| Crystal | Space group | Case | lab value | Functional | Remark | Result |
|---|---|---|---|---|---|---|
| L12 Pt3Fe | Pm-3m | - | Pt3Fe (disordered fcc, Fm-3m): saturation moment per atom = 1 μB (disordered by cold working, low temperature) | DFT-LDA | not the ground state | total magnetic moment per atom 1.01 μ_B/atom |
| Ga4Al4N7P | Cm | -2.4% biaxial strain in the (010) plane | - | MACE-MPA-0+D3(BJ) (machine-learned potential) | - | energy relative to the unstrained structure 12.96 meV atom⁻¹; average of the two in-plane principal stresses (tension taken as positive) -7.224 GPa |
| indium(II) sulfide (InS) | R3m | - | - | DFT-LDA | - | lowest Γ-point phonon frequency excluding acoustic modes (imaginary reported as negative) 46.99 cm⁻¹ |
| Zr4Al3C6 | P63/mmc | - | - | MACE-MPA-0 (machine-learned potential) | - | V/N 12.4 Å³/atom |
| SnC2O6 | C222 | - | - | PBE+D3 | - | calculated VBM–CBM gap 2.15 eV |
| KLaTi2O6 | Amm2 | +3% uniaxial strain along [100] | - | DFT (PBEsol) | doubtful | electron band mass 0.59 m_e |
| ordered Hf0.5Ti0.5O2 | P21212 | - | - | LAK | - | direction-averaged hole mass mh (harmonic mean) 1.702 m_e |
| CsYHgSe3 | Cmcm | +2% equibiaxial strain in (001), other strain components zero | - | DFT (PBEsol) | - | electron band mass 0.21 m_e |
| GeSi2N4 | Imma | +1.6% biaxial strain in the (001) plane | - | SevenNet-0 (machine-learned potential) | without LO-TO splitting | highest Γ-point phonon frequency 869 cm⁻¹ |
| SrCaTiSnO6 | Pmm2 | - | - | DFT-LDA | - | electron band mass 1.73 m_e |
| zirconium orthosilicate (ZrSiO4) | I41/amd | biaxially strained by +3% in the (100) plane | unstrained ZrSiO4 (I41/amd): volume = 10.86 Å³/atom (diffraction) | rigid-ion Morse (force field) | - | V/N 11.4 Å³/atom |
| Sr2ZrSnO6 | C2/m | - | - | DFT (PBE) | - | V/N 14.0 Å³/atom |
| CdZn2Te3 | C2221 | biaxially strained by +0.75% in the (100) plane | - | GLLB-SC | - | direction-averaged hole mass mh (harmonic mean) 0.203 m_e |
| PtNiCuAl3 | P3m1 | at the lattice parameters of CoNiCuAl3 | - | AM05 | - | mean density of states in a window of roughly ±0.2 eV centred on EF 0.225 states/eV per atom |
| Au2ZnSnSe4 | I-42m | - | - | MACE-MPA-0 (machine-learned potential) | - | formation energy from the elements -0.25 eV atom⁻¹ |
| tin(II) selenide (SnSe) | - | sheet | - | DFT (PBEsol) | without LO-TO splitting | highest Γ-point phonon frequency 197 cm⁻¹ |
| TaWCo6 | P-6m2 | -3.6% equibiaxial strain in (11-20), other strain components zero | - | MACE-MPA-0 (machine-learned potential) | - | energy relative to the unstrained structure 61.76 meV atom⁻¹; average of the two in-plane principal stresses (tension taken as positive) -25.39 GPa |
| wurtzite CdTe | P63mc | +1% uniaxial strain along [1-100] | - | DFT (PBE) | - | lowest Γ-point phonon frequency excluding acoustic modes (imaginary reported as negative) 27.24 cm⁻¹ |
| ZrSnCl6 | P-31m | at the lattice parameters of ZrTiCl6 | - | rev-vdW-DF2 | - | average distance from each atom to its closest neighbor 2.535 Å; average Sn-site bond length (6 nearest neighbors) 2.717 Å |
| BST 50/50 (BaSrTi2O6) | Amm2 | biaxially strained by +1% in the (001) plane | - | rigid-ion Morse (force field) | doubtful | energy relative to the unstrained structure 2.645 meV atom⁻¹; average of the two in-plane principal stresses (tension taken as positive) 3.353 GPa |
| TaNb2N3 | C2/m | external pressure of 15 GPa | - | DFT (PBEsol) | - | V/N 10.1 Å³/atom |
| germanium carbide (GeC) | P3m1 | - | - | DFT (r2SCAN) | - | lowest Γ-point phonon frequency excluding acoustic modes (imaginary reported as negative) 59.17 cm⁻¹; mean clamped-ion dielectric constant 7.586; n∞ (orientational average) 2.754; birefringence (ne − no) 0.035 |
| Ag3CuIn2Sn2 | Pm | - | - | DFT (PBE) | - | V/N 21.4 Å³/atom |
| SbVSe4 | - | sheet, uniaxial strain of +1.6% in the sheet plane, transverse to the shortest primitive vector, no Poisson relaxation | - | DFT (PBEsol) | - | total magnetic moment per atom 0.04 μ_B/atom |
| GeSnBr2I2 | R3m | ε_[1-100] = -2.4%, uniaxial | - | rev-vdW-DF2 | - | V/N 34.4 Å³/atom |
| NaCuS | P4/nmm | biaxially strained by +2% in the (001) plane | - | hybrid DFT (HSE06) | - | calculated minimum direct band gap 1.622 eV |
| Rb2KMn2O4 | Cmcm | - | - | PBE+U | - | V/N 20.1 Å³/atom |
| ordered In0.6Ga0.4As | Cm | biaxially strained by -1% in the (100) plane | - | MACE-MPA-0+D3(BJ) (machine-learned potential) | - | V/N 26.1 Å³/atom |
| SnGe | F-43m | at 4 GPa | - | GFN1-xTB (tight binding) | - | enthalpy difference with respect to the I-4m2 structure 331.8 meV atom⁻¹ |
| WPtS4 | P-6m2 | biaxially strained by -2% in the (0001) plane | - | PBE+D3(BJ) | - | a-axis lattice constant 3.181 Å; c-axis lattice parameter 12.03 Å; theoretical density 7.990 g/cm³; average distance from each atom to its closest neighbor 2.416 Å; distance from tungsten to the closest atom in its first coordination shell 2.414 Å; maximum first-shell bond length around tungsten 2.414 Å |
| Ti2Nb2CoRu3 | Fmmm | -1.5% biaxial strain in the (100) plane | - | DFT (PBEsol) | doubtful | mean density of states in a window of roughly ±0.2 eV centred on EF 1.117 states/eV per atom; energy relative to the unstrained structure 4.506 meV atom⁻¹; average of the two in-plane principal stresses (tension taken as positive) -2.827 GPa |
| Cs2Cr4O7 | Cm | - | - | PBE+U | - | V/N 14.0 Å³/atom |